Computed values

formula  symmetry  theory  volume [Å³ per atom]  experiment
La6OsI10  P-1  r²SCAN+rVV10  41.5  volume 41.38 Å³/atom (293 K, diffraction)
orthorhombic TlVO₃ (thallium metavanadate)  No. 62  r2SCAN  18.4  -
orthorhombic CePt₂Si  No. 63  r2SCAN  19.5  -
KCN  P4mm  r2SCAN  19.9  -
tetragonal CsPb₂Br₅  No. 127  r²SCAN+rVV10  34.6  -
cubic Sc₃CSb  No. 221  r2SCAN  18.4  -
EuB2O4  Aea2  r2SCAN  12.2  EuB2O4 (Pbcn): volume 12.34 Å³/atom (diffraction)
PuB6  Pm-3m  r2SCAN  9.9  volume 10.14 Å³/atom (diffraction)
cubic ZrFe₄P₁₂  No. 204  r2SCAN  13.5  -
orthorhombic CrS (chromium monosulfide)  No. 63  r²SCAN+rVV10  17.1  CrS (P63/mmc): volume 14.81 Å³/atom (diffraction)
cubic ZrRhP  No. 216  r2SCAN  17.6  -
tetragonal LiFeO₂ (lithium iron(III) oxide)  No. 92  PBE  11.7  -
MgO  F-43m  r²SCAN+U  11.9  MgO (Fm-3m): volume 9.34 Å³/atom (296 K, diffraction)
rhombohedral ZnBe₂N₂  No. 160  r2SCAN  8.2  -
LiCrTe2  P-3m1  r²SCAN+rVV10  23.1  -
SrAg2Sn2  P4/nmm  r2SCAN  25.5  SrAg2Sn2 (I4/mmm): volume 25.58 Å³/atom (diffraction)
CaPdCd2  Cmcm  r2SCAN  22.2  -
rhombohedral Li₅Nd₂Zn₃Sb₆  No. 160  r2SCAN  24.2  -
hexagonal LaZnSn  No. 187  r2SCAN  26.4  -
tetragonal Zr₅O₈Se₂  No. 119  r2SCAN  12.6  -
rhombohedral AuHg₃As₂Cl  No. 166  r²SCAN+rVV10  25.7  -
orthorhombic CaCo₄O₅  No. 58  r²SCAN+U  12.8  -
monoclinic IOF₃ (iodine oxide trifluoride)  No. 8  r²SCAN+rVV10  14.9  -
CmCuPO  P4/nmm  r2SCAN  15.8  -